Q: What does HSE06 give for cubic perovskite rubidium magnesium chloride ((110) biaxial strain, ε = +1%)?
A: The volume is 26 Å3/atom.
Experimentally, unstrained RbMgCl3 (P63/mmc) has a volume of 25.54 Å³/atom (diffraction).

Task: estimate the HSE06 result for rhombohedral HgCd2Mg2Te5 (R3m) (at a pressure of 3 GPa).
Answer: volume 32 Å3/atom

Task: estimate the rVV10 result for SnTe (R-3m) (+0.75% biaxial strain in the (0001) plane).
Answer: volume 35 Å3/atom
When unstrained SnTe (Fm-3m) is measured, the volume is 31.45 Å³/atom (diffraction).

Q: What does PBEsol give for monoclinic yttrium oxyfluoride (YOF) (P2_1/c)?
A: The volume is 14 Å3/atom.
Measurements on YOF (R-3m) find a volume of 13.10 Å³/atom (diffraction).

Task: estimate the PBEsol result for trigonal SnInAuPd3 (P3m1).
Answer: volume 17 Å3/atom

Q: What does PET-OMat-S (machine-learned potential) give for cubic Mg3CaTe4 (P-43m)?
A: The volume is 37 Å3/atom.

Q: What does WC give for monoclinic Zn2CdMg2PbSe6 (Cm)?
A: The volume is 26 Å3/atom.

Task: estimate the PBEsol result for B20 PtAl (P213) (+1.6% biaxial strain in the (111) plane).
Answer: volume 15 Å3/atom

Q: What does HSEsol+SOC give for orthorhombic CuRhScSi2 (F222)?
A: The volume is 15 Å3/atom.

Task: estimate the r2SCAN result for tetragonal ZnSc2GeN4 (I-4) ((110) biaxial strain, ε = +1.6%).
Answer: volume 13 Å3/atom

Task: estimate the r2SCAN result for monoclinic PbSnSi2O8 (C2/m).
Answer: volume 10 Å3/atom

Q: What does HSE06 give for rhombohedral cadmium selenide (CdSe) (R3m) (-3% uniaxial strain parallel to [1-100])?
A: The volume is 29 Å3/atom.
In experiments on unstrained CdSe (P63mc), the volume is 28.05 Å³/atom (diffraction).

Q: What does LDA give for tetragonal Zn2Hg3Te5 (I-4m2) (-2.4% uniaxial strain parallel to [001])?
A: The volume is 31 Å3/atom.

Task: estimate the PET-MAD-S 1.6 (machine-learned potential) result for rhombohedral Ga2CuSc (R-3m).
Answer: volume 17 Å3/atom

Task: estimate the TM result for LuGaB2O6 (R-3).
Answer: volume 10 Å3/atom

Q: What does rVV10 give for monoclinic HgZnMgCl6 (Cm)?
A: The volume is 24 Å3/atom.

Q: What does PBEsol give for orthorhombic AlAgSc (Amm2)?
A: The volume is 18 Å3/atom.

Task: estimate the PET-MAD-S 1.6 (machine-learned potential) result for cubic PbMgCs2Cl6 (Fm-3m).
Answer: volume 31 Å3/atom

Q: What does r2SCAN give for tetragonal Cd4Sr (I4/mmm)?
A: The volume is 27 Å3/atom.

Q: What does r²SCAN+SOC give for LiRhIn2 (Fm-3m)?
A: The volume is 17 Å3/atom.

Task: estimate the PBEsol result for tetragonal Rb2SeBr4 (I4/mmm) ((110) biaxial strain, ε = -1%).
Answer: volume 37 Å3/atom

Task: estimate the MACE-MPA-0 (machine-learned potential) result for monoclinic Pb2RbCsSTe2 (Cm) (remark: doubtful: it relaxed to a cell whose proportions differ from the given one's by over 8%).
Answer: volume 45 Å3/atom

Task: estimate the vdW-DF2 result for monoclinic TiZrSe4 (P2/m) ((100) biaxial strain, ε = -3%).
Answer: volume 26 Å3/atom
Experimentally, unstrained TiZrSe4 (P2/m) has a volume of 23.13 Å³/atom (diffraction).

Q: What does PBEsol give for Ta3Cu2Al3 (P3m1)?
A: The volume is 16 Å3/atom.

Task: estimate the PET-OMat-S+D3(BJ) (machine-learned potential) result for monoclinic GaAl3In2As4P2 (Cm) (at a pressure of 3 GPa).
Answer: volume 23 Å3/atom

Task: estimate the r²SCAN+SOC result for tetragonal CaSrSi4 (I-4m2).
Answer: volume 22 Å3/atom

Task: estimate the optB88-vdW result for orthorhombic PdNi2Sc9 (Immm).
Answer: volume 20 Å3/atom

Task: estimate the r²SCAN+SOC result for tetragonal ZnIn2Hf (I-4m2).
Answer: volume 20 Å3/atom

Q: What does PET-MAD-S 1.6 (machine-learned potential) give for Nb3Rh (Pm-3n) (+0.75% biaxial strain in the (001) plane)?
A: The volume is 17 Å3/atom.
Experimentally, unstrained Nb3Rh (Pm-3n) has a volume of 16.73 Å³/atom (diffraction).

Task: estimate the HSE06 result for cubic CaSr3O4 (Pm-3m).
Answer: volume 16 Å3/atom

Task: estimate the r²SCAN+rVV10 result for tetragonal NiLa2O2 (I4/mmm).
Answer: volume 20 Å3/atom

Q: What does MS-PBEl give for tetragonal HfGeTe (P4/nmm)?
A: The volume is 21 Å3/atom.
Experimentally, it has a volume of 21.22 Å³/atom (diffraction).